First-principles data

Compound  Space group  Case  experiment  Method  Remark  Result
Nb3VO8  Cmmm  -1.2% uniaxial strain along [001]  -  DFT (r2SCAN)  -  longest V–X distance (X = first-shell neighbor) 2.060 Å; mean ε_trans 0.381 %
ordered KCl0.5Br0.5  P4/mmm  -  -  MACE-MPA-0 (machine-learned potential)  -  elastic stiffness coefficient c44 3.28 GPa; Poisson's ratio (Voigt–Reuss–Hill average) 0.294; longitudinal acoustic velocity (polycrystalline average) 3.159 km s⁻¹; polycrystalline transverse sound velocity 1.706 km s⁻¹; Debye temperature from elastic wave velocities 181.7 K
Mn2PtNi  P4/mmm  -  -  DFT (LDA)  not the ground state  magnetic moment per atom 1.96 μB per atom
Fe3Ni2  P4/mmm  +1.5% biaxial strain in the (100) plane, other dimensions held  -  DFT-PBE  -  average nearest-neighbor distance ⟨d_NN⟩ 2.500 Å; smallest first-neighbour distance of nickel 2.500 Å; longest Ni–X distance (X = first-shell neighbor) 2.551 Å
CsPbBr2I  Imma  C2/m order  -  PET-OMat-S (machine-learned potential)  -  volume 46.2 Å3/atom
InGaO3  R-3  +1.12% shear strain between [1-100] and [11-20]  -  DFT-PBE  doubtful  hole effective mass m_h* harmonically averaged over directions 1.710 m₀
RuCo  Cmmm  -  -  DFT-PBEsol  -  volume 12.3 Å3/atom
Cd2STe  P-4m2  -  -  DFT-PBEsol  -  theoretical minimum direct energy gap 0.431 eV
TiSnN2  R-3m  at 7.5 GPa  -  hybrid DFT (HSE06)  -  theoretical bandgap energy 0.00 eV
MgSiO3  Pbcn  -2.4% biaxial strain in the (001) plane  MgSiO3 (Pbcn): a = 9.349, b = 8.929, c = 5.361 Å (diffraction, on the paper's own axes); unstrained MgSiO3 (protoenstatite, Pbcn): density = 3.101 g/cm³ (X-ray density)  DFT (LDA)  -  lattice parameter a 8.988 Å; unit-cell edge length b 8.413 Å; c lattice constant 5.363 Å; density 3.288 g/cm³; average nearest-neighbor distance ⟨d_NN⟩ 1.680 Å; smallest first-neighbour distance of silicon 1.585 Å
WPt  Pmma  -3% biaxial strain in the (100) plane, other dimensions held  -  DFT-PBE  -  theoretical bandgap energy 0.00 eV
NaH6SO6F  R3  -  -  SevenNet-0 (machine-learned potential)  without LO-TO splitting  highest optical phonon frequency at Γ 3462 cm^-1
InCu3O2  Pmma  -  -  MACE-MPA-0 (machine-learned potential)  -  volume 15.5 Å3/atom
MgCd2ZnTe4  Cm  -1% uniaxial strain along [001]  -  MACE-MPA-0+D3(BJ) (machine-learned potential)  -  volume 32.8 Å3/atom
RuRhCo8  P3m1  +2% uniaxial strain along [11-20]  -  DFT-PBE  -  magnetic moment per atom 1.29 μB per atom
CsBr  Fm-3m  on the lattice of CsCl  unstrained CsBr (Pm-3m): band gap = 7.3 eV  HSE06@PBE  -  theoretical bandgap energy 5.76 eV
NbW3Se8  Imm2  at 2 GPa  -  GFN1-xTB (tight binding)  -  volume 17.9 Å3/atom
YScNb2O8  P1  -1.5% uniaxial strain along [010], other dimensions held  -  GW (G0W0@PBEsol)  -  theoretical bandgap energy 4.25 eV
ordered Cs0.5K0.5Cl  R-3m  +1% biaxial strain in the (0001) plane, other dimensions held  -  DFT-PBEsol  -  ε_s 6.0
AlB2N3  P3m1  -  -  rev-vdW-DF2  doubtful: the cell's symmetry or starting geometry may have kept it from a lower structure  volume 8.8 Å3/atom
Y3GaP4  Pm-3m  on the lattice of Y3InP4  -  DFT (LDA)  -  theoretical bandgap energy 0.00 eV
Ag2CuSn  P21/m  -  -  LAK  doubtful: it includes the strain energy of another functional's geometry  formation enthalpy 0.24 eV per atom
FeCo5Pd2  P3m1  -  -  MACE-MPA-0 (machine-learned potential)  -  elastic stiffness coefficient c44 47.65 GPa
BaSnCl4  R-3m  -  -  DFT-PBEsol  -  theoretical bandgap energy 3.60 eV
LuPrSn6  P4/mmm  -0.8% biaxial strain in the (001) plane  -  DFT (r2SCAN)  -  near-Fermi-level density of states (DOS, window half-width ≈ 0.2 eV) 0.698 states/eV per atom; spin polarization ratio near the Fermi energy 34.89 %; maximum spin magnetic moment on a single atom 2.180 Bohr magnetons
ordered In0.25Sc0.5Al0.25N  P-4m2  +0.75% biaxial strain in the (001) plane  -  DFT (LDA)  -  volume 13.2 Å3/atom
Na2VMoO4  C2/m  +1.5% biaxial strain in the (010) plane  -  DFT-PBEsol  doubtful  lattice parameter a 11.62 Å; unit-cell edge length b 2.853 Å; c lattice constant 5.046 Å; density 5.151 g/cm³; average nearest-neighbor distance ⟨d_NN⟩ 2.120 Å; smallest first-neighbour distance of molybdenum 2.098 Å
hcp Ag  -  -1% biaxial strain in the (0001) plane  -  SCC-DFTB (tight binding)  -  near-Fermi-level density of states (DOS, window half-width ≈ 0.2 eV) 0.349 states/eV per atom; average v_F 11.31 10⁵ m/s; E(ε) − E(0) 1.890 meV per atom; average in-plane stress (tensile positive) -1.215 GPa
Ga5BAs6  P3m1  -  -  PET-OMat-S (machine-learned potential)  -  bulk elastic modulus 66 GPa
Ti2Cr2AlN3  P63mc  -1.5% biaxial strain in the (0001) plane  -  DFT-PBE  -  ε_zz (z normal to the (0001) plane) 0.972 %
Cs3FeF6  Fm-3m  -  -  DFT-PBE  -  formation enthalpy -2.58 eV per atom
Sr2LuNbO6  Amm2  -  -  MACE-MPA-0 (machine-learned potential)  -  formation enthalpy -3.18 eV per atom